| Formula | Symmetry | System | Functional | Remark | Result | lab value |
|---|---|---|---|---|---|---|
| ZrSnO4 | Pmma | - | AM05 | doubtful | hole effective mass (harmonic mean over directions) 1.230 m_e | - |
| KLaTi2O6 | I-42m | - | LDA | doubtful | hole effective mass (harmonic mean over directions) 1.156 m_e | - |
| tungsten(IV) sulfide | P63/mmc, no. 194 | - | GLLB-SC | - | hole effective mass (harmonic mean over directions) 0.662 m_e | WS2 (single layer, P63/mmc): hole mass 0.39 m_e (monolayer, film, 300 K, parabolic fit of ARPES bands) |
| SnGe2N4 | I-42d, no. 122 | - | r²SCAN | doubtful | hole effective mass (harmonic mean over directions) 2.004 m_e | - |
| GaAlS3 | C2/m, no. 12 | - | PBEsol | doubtful | hole effective mass (harmonic mean over directions) 0.887 m_e | - |
| SnGe3Se4 | P21/m, no. 11 | 2D slab, 2-layer | r2SCAN+rVV10 | - | hole effective mass (harmonic mean over directions) 0.227 m_e | - |
| SnGeSi2O8 | P-1, no. 2 | - | PBEsol | - | hole effective mass (harmonic mean over directions) 1.337 m_e; G_Hill 147.1 GPa; E_VRH 367.7 GPa; largest normal-mode wavenumber at the simulation cell's Brillouin-zone center 842.9 1/cm; formation energy referenced to the P21/c phases of GeSiO4 and SnSiO4 18.46 meV atom⁻¹; ν_VRH 0.250 | - |
| aurous iodide | P42/ncm, no. 138 | 2D slab, 3-layer | r2SCAN+rVV10 | - | hole effective mass (harmonic mean over directions) 0.392 m_e | - |
| Sc5InN6 | C2/m, no. 12 | - | PBEsol | - | hole effective mass (harmonic mean over directions) 0.390 m_e | - |
| In2SiGeO7 | Cm, no. 8 | - | PBE | doubtful | hole effective mass (harmonic mean over directions) 1.694 m_e | - |
| beta-GaS | P63/mmc | - | PBE+D3(BJ) | - | hole effective mass (harmonic mean over directions) 0.405 m_e | - |
| CaZrO3 | Imma | - | PBE | - | hole effective mass (harmonic mean over directions) 1.006 m_e | - |
| GaBAl2N2P2 | Pm | - | PBEsol | - | hole effective mass (harmonic mean over directions) 0.384 m_e; G_Hill 73.16 GPa; E_VRH 187.2 GPa; largest normal-mode wavenumber at the simulation cell's Brillouin-zone center 833.8 1/cm; formation energy referenced to the Pmc21 phases of GaAlNP and BAlNP 34.63 meV atom⁻¹; ν_VRH 0.280 | - |
| rhombohedral dibismuth tritelluride | - | - | PBEsol | - | hole effective mass (harmonic mean over directions) 0.144 m_e | hole mass 0.2 m_e (300 K) |
| Li2LuBiS4 | C2/m | - | PBEsol | - | hole effective mass (harmonic mean over directions) 0.807 m_e; G_Hill 31.08 GPa; E_VRH 77.48 GPa; ν_VRH 0.247; polycrystalline longitudinal elastic wave velocity vl 4.102 km/s | - |
| Sr4SeS3 | Pm-3m, no. 221 | - | LDA | - | hole effective mass (harmonic mean over directions) 0.436 m_e; G_Hill 35.40 GPa; E_VRH 87.72 GPa; largest normal-mode wavenumber at the simulation cell's Brillouin-zone center 208.2 1/cm; formation energy referenced to the Fm-3m phases of SrSe and SrS 11.15 meV atom⁻¹; ν_VRH 0.239 | - |
| W2SeTe3 | Pmm2, no. 25 | - | PBE | doubtful | hole effective mass (harmonic mean over directions) 0.555 m_e | - |
| LaSi2TaO8 | I-4m2 | - | PBEsol | - | hole effective mass (harmonic mean over directions) 1.230 m_e; G_Hill 72.91 GPa; E_VRH 193.8 GPa; C11 349.8 GPa; C12 49.05 GPa | - |
| WTeS | C2/m | - | PBE | - | hole effective mass (harmonic mean over directions) 0.932 m_e | - |
| Mg4AsBr4Cl | P-6, no. 174 | - | PBEsol | - | hole effective mass (harmonic mean over directions) 1.851 m_e; G_Hill 10.01 GPa; E_VRH 27.08 GPa; largest normal-mode wavenumber at the simulation cell's Brillouin-zone center 304.5 1/cm; formation energy referenced to the P-62m phases of Mg4AsCl5 and Mg4AsBr5 -2.242 meV atom⁻¹; ν_VRH 0.352 | - |
| MoSeTe | P63mc, no. 186 | - | rVV10 | - | hole effective mass (harmonic mean over directions) 1.137 m_e; G_Hill 29.06 GPa; E_VRH 71.87 GPa; C11 135.4 GPa; C12 35.08 GPa | - |
| HfZrW2O10 | P1, no. 1 | - | PBE | doubtful | hole effective mass (harmonic mean over directions) 2.701 m_e | - |
| Sn2Ge6TeSSe6 | Cm, no. 8 | - | rVV10 | - | hole effective mass (harmonic mean over directions) 0.438 m_e; formation energy referenced to the Pm phases of SnGe3SSe3 and SnGe3TeSe3 2.161 meV atom⁻¹ | - |
| MgZn4CdO6 | C2, no. 5 | - | revPBE+D3(BJ) | - | hole effective mass (harmonic mean over directions) 0.540 m_e | - |
| Cu8O2SeS | F-43m | - | AM05 | - | hole effective mass (harmonic mean over directions) 0.436 m_e; largest normal-mode wavenumber at the simulation cell's Brillouin-zone center 650.5 1/cm | - |
| Cs2AgGaCl6 | P-3m1, no. 164 | - | LDA | doubtful | hole effective mass (harmonic mean over directions) 2.851 m_e | - |
| La2AlGaO6 | R-3, no. 148 | - | r²SCAN | doubtful | hole effective mass (harmonic mean over directions) 1.671 m_e | - |
| Mg3ZnTeSe3 | Imma, no. 74 | - | optB88-vdW | - | hole effective mass (harmonic mean over directions) 0.545 m_e | - |
| magnesium metasilicate | R3c, no. 161 | - | PBEsol+D3(BJ) | - | hole effective mass (harmonic mean over directions) 1.775 m_e | - |
| 6R-PbI2 | R-3m | - | PBE+D3(BJ) | - | hole effective mass (harmonic mean over directions) 0.780 m_e | - |
| AlGaP2 | Cm, no. 8 | - | WC | - | hole effective mass (harmonic mean over directions) 0.268 m_e | - |
| Li2CuMo2O8 | P-1, no. 2 | - | PBE | - | hole effective mass (harmonic mean over directions) 2.624 m_e; G_Hill 35.20 GPa; E_VRH 85.94 GPa; largest normal-mode wavenumber at the simulation cell's Brillouin-zone center 854.6 1/cm; maximum site-projected spin moment 0.581 μB; ν_VRH 0.221 | - |